Calculated properties

Formula	Symmetry	Case	Method	Remark	Result	measured
tetragonal ZnGa2Se4 (zinc gallium selenide)	#111	-	HISS	-	theoretical E_g 2.65 eV	ZnGa2Se4 (phase not stated): band gap = 2.2 eV (298 K, approximate value)
hexagonal LuIr2Al3	#191	-	MACE-MPA-0 (machine-learned potential)	-	cell volume per atom 16.9 Å³ per atom	-
B7N4P3	I-4m2	-	PBEsol+D3(BJ)	doubtful: it includes the strain energy of another functional's geometry	ΔE_f -0.61 eV per atom	-
Zr3Au	P4/mmm	-	DFT (PBEsol)	-	cell volume per atom 20.8 Å³ per atom	Zr3Au (Pm-3n): volume = 20.64 Å³/atom (diffraction)
tetragonal GaAl4P2As3	#119	-	rev-vdW-DF2	-	hole effective mass (harmonic mean over directions) 0.247 m_e	-
tetragonal RuO2 (ruthenium oxide)	#136	+5.4% shear, axes [110] and [001]	HSE12s	-	theoretical E_g 0.00 eV	unstrained RuO2 (rutile, P42/mnm): band gap = 0 eV (metallic, no gap)
LaSc3N4	P4/mmm	on the lattice of YSc3N4	HSE06 hybrid DFT	-	theoretical E_g 0.00 eV	-
orthorhombic HfIrPtAu	#47	-	r2SCAN meta-GGA	without LO-TO splitting	highest Γ-point phonon frequency 169 cm-1	-
AgAuZnSiTe4	I-4	-	r²SCAN+D3(BJ)	doubtful: it includes the strain energy of another functional's geometry	ΔE_f -0.14 eV per atom	-
rhombohedral CsIBr2 (cesium dibromoiodide)	#166	-	MS1	-	ΔE_f -1.16 eV per atom	-
orthorhombic PtPbSeTe	#31	-	optB88-vdW	-	ΔE_f -0.24 eV per atom	-
tetragonal GePb4C4Sn	#82	-	PET-OMAD-S (machine-learned potential)	-	ΔE_f 1.19 eV per atom	-
tetragonal K2BeGeTe4	#82	(001) biaxial strain, ε = +2%	r2SCAN meta-GGA	-	static relative permittivity 12.6	-
CuGaSe2	P63/mmc	-	r2SCAN meta-GGA	-	ΔE_f -0.30 eV per atom	CuGaSe2 (I-42d): formation enthalpy = -316.6 kJ/mol, or -0.8203 eV/atom
orthorhombic HfTiSe4	#31	-	r2SCAN meta-GGA	doubtful	CBM effective mass 0.88 m_e	-
tetragonal KCd2InSe4	#121	-	r²SCAN+D3(BJ)-ATM	doubtful: it relaxed to a cell whose proportions differ from the given one's by over 8%; without LO-TO splitting	highest Γ-point phonon frequency 226 cm-1	-
monoclinic In2PbGeTe2	#8	-	vdW-DF3-opt2	-	cell volume per atom 34.9 Å³ per atom	-
monoclinic SrCa4CdSe6	#12	-	r2SCAN meta-GGA	-	crystallographic density D_x 4.368 g/cc; average nearest-neighbor distance 2.917 angstrom; unit-cell parameter a 7.270 angstrom; lattice parameter b 12.70 angstrom; unit-cell edge length c 7.266 angstrom; conventional-cell β 109.0 degrees	-
monoclinic AgHfPO5	#15	-	GW (G0W0@r²SCAN)	-	theoretical smallest direct gap 5.167 eV	-
trigonal InGa5As6	#157	-	optB88-vdW	doubtful: it includes the strain energy of another functional's geometry	InAs–GaAs mixing energy (P63mc endmembers as reference) 6.183 meV/atom	-
monoclinic BeMg3SeTeS2	#8	uniaxial strain ε = +0.8% along [010]	r2SCAN meta-GGA	-	static relative permittivity 7.3	-
tetragonal BaZrO3 (BZO)	#140	(001) biaxial strain, ε = +1.5%	rVV10	doubtful	theoretical E_g 3.04 eV	unstrained BaZrO3 (perovskite, Pm-3m): band gap = 5.0 eV (powder, optical spectroscopy)
ScHf2Zr2	C2/m	-	TM	-	ΔE_f 0.06 eV per atom	-
monoclinic Lu3BiSb2O6	#12	-	optB86b-vdW	doubtful: the k-mesh, or the interpolation on it, may be too coarse	N(E) within ~0.4 eV of E_F 0.180 states/eV per atom	-
3R-niobium disulphide	-	-	GFN1-xTB (tight binding)	doubtful: it relaxed to a cell whose proportions differ from the given one's by over 8%	N(E) within ~0.2 eV of E_F 1.407 states/eV per atom; Fermi-surface average of v_F 1.156 10⁵ m/s	-
cubic VInF3	#221	-	mTASK	-	magnetic moment per atom 0.00 μB per atom	-
tetragonal SrRhGe2Si	#107	-	DFT-LDA	-	N(E) within ~0.2 eV of E_F 0.342 states/eV per atom	-
Ga4Al2BAs7	R3m	-	DFT (PBEsol)	-	isotropic shear modulus μ (Hill approximation) 43.39 GPa; VRH-averaged elastic modulus E 109.1 GPa; single-crystal elastic constant C11 134.5 GPa; single-crystal elastic constant C12 46.93 GPa; single-crystal elastic constant C13 37.70 GPa; single-crystal elastic constant C33 160.3 GPa	-
tetragonal RuAl5	#123	-	r²SCAN+rVV10	-	cell volume per atom 15.2 Å³ per atom	-
orthorhombic IrNi5	#65	(010) biaxial strain, ε = -0.75%	DFT (PBEsol)	-	cell volume per atom 11.0 Å³ per atom	-
trigonal Ba3SrNb2O9	#164	(10-10) biaxial strain, ε = -4.5%	SevenNet-0 (machine-learned potential)	-	E_strained − E_unstrained 31.51 meV/atom; mean biaxial stress (tension positive) -7.045 GPa	-
trigonal Au9CdIn2	#164	-	HSE06 hybrid DFT	-	ΔE_f -0.14 eV per atom	-